DFT results

hexagonal close-packed rhenium, at 15 GPa; LDA; average volume per atom: 13.9 A^3/atom [observed: Re (P63/mmc) at ambient pressure: volume = 14.71 Å³/atom (diffraction)]
Ba2TiSnO6 (space group Pmm2); GGA-PBE; average volume per atom: 14.1 A^3/atom
BaAl2TiO6 (space group R32); r²SCAN; average volume per atom: 10.8 A^3/atom
TiIrCo2Si4 (space group Pm), at 4 GPa; GGA-PBEsol; average volume per atom: 12.1 A^3/atom